Calculated properties

Formula  Space group  Case  observed  Method  Remark  Result
h-BN strained by (+2, +2)% with C substituting for B at (-1,-1) and (-1,-2) and for N at (-1,-2) and (-1,0)  -  -  -  Ours   (PBE)  -  Huang-Rhys factor S 3.06; Stark dipole 18.2 D; triplet above the ground state 1.31 eV
LuRu intermetallic  Pm-3m  (110) face  -  r2SCAN+rVV10  -  surface energy 2.15 J/m²
sodium lanthanum vanadium oxide (NaLaVO4)  P4/nmm  -  -  DFT-r2SCAN  -  volume 12.8 Å³ per atom
BiSiI  P3m1  -  -  r2SCAN+rVV10  -  exfoliation energy 16.8 meV/Å²
CsCl-type CoBe  -  (110) face, no spin  -  DFT-PBE  -  surface energy 2.80 J/m²
Heusler LaCu2In  -  (111) face  -  DFT-PBE  -  surface energy 0.99 J/m²
CuFe2S6  P21/c  (100) surface, another cut, no spin  -  r2SCAN+rVV10  -  surface energy 1.19 J/m²
SrBNCl2  P3m1  -  -  r2SCAN+rVV10  -  energy of formation -2.27 eV per atom
BaMg2Si2  I4/mmm  (001) surface  -  DFT-PBE  -  surface energy 0.74 J/m²
BiIO6  R-3  -  -  r2SCAN+rVV10  -  theoretical band gap 1.01 eV
LuPdAs  P-62m  -  -  DFT-r2SCAN  -  energy of formation -1.23 eV per atom
α-Pa  -  (110) face  -  DFT-r2SCAN  -  work function 3.54 eV
lead hafnium oxide (PbHfO3)  I4/m  -  PbHfO3 (perovskite, Pbam): band gap 3.4 eV (optical measurement)  DFT-r2SCAN  -  theoretical band gap 2.81 eV
B2 NaF  -  (211) face  -  DFT-r2SCAN  -  ionization potential 6.56 eV
NpSbO  P4/nmm  -  -  DFT-r2SCAN  -  largest atomic moment 3.27 μB; magnetisation 0.00 T; size of the spin polarisation at Fermi level 0.0 %; lead of parallel spins over the best other order -7 meV per magnetic atom
potassium gadolinium bromide (KGdBr4)  P2/m  -  -  r2SCAN+rVV10  -  volume 35.9 Å³ per atom
KLa5H5S4  R3m  -  -  DFT-r2SCAN  -  energy of formation -1.55 eV per atom
ilmenite-type ZnTiO3  -  -  band gap 3.06 eV, density 5.12 g/cm³ (298 K)  DFT-HSE06  -  theoretical least direct gap 4.88 eV; density 5.19 g/cm³; energy above competing phases 25 meV/atom
indium tin fluoride (InSnF3)  P2_12_12_1  -  -  DFT-r2SCAN  -  mean electron mass 0.70 electron masses
Hf6CCl12  R-3  H_i center  -  DFT-HSE06  -  defect's donor level by HSE06, below the conduction-band bottom 1.11 eV
B-doped diamond (C) with a dopant concentration of 10^18.5 cm⁻³, annealed at 600 °C after growth at 1700 °C and a hydrogen pressure of 10^−1 bar  -  -  -  VASP (PBEsol)  hydrogen from H2 or its compound with the anion, whichever gives it the lower chemical potential  log10 of the holes per cm³ 17.19; supersaturation -1.46 eV
barium lead titanium oxide (Ba2Pb2Ti3O10)  C2  -  -  DFT-HSE06  -  theoretical least direct gap 3.63 eV
inverse spinel Mg2SnO4  Imma  -  -  DFT-HSE06  -  theoretical least direct gap 4.52 eV
Si: silicon with 3 B added and 4 Si removed, in charge state −2, structure dbeac6  -  -  -  Ours   (PBEsol)  -  energy from the start -2.54 eV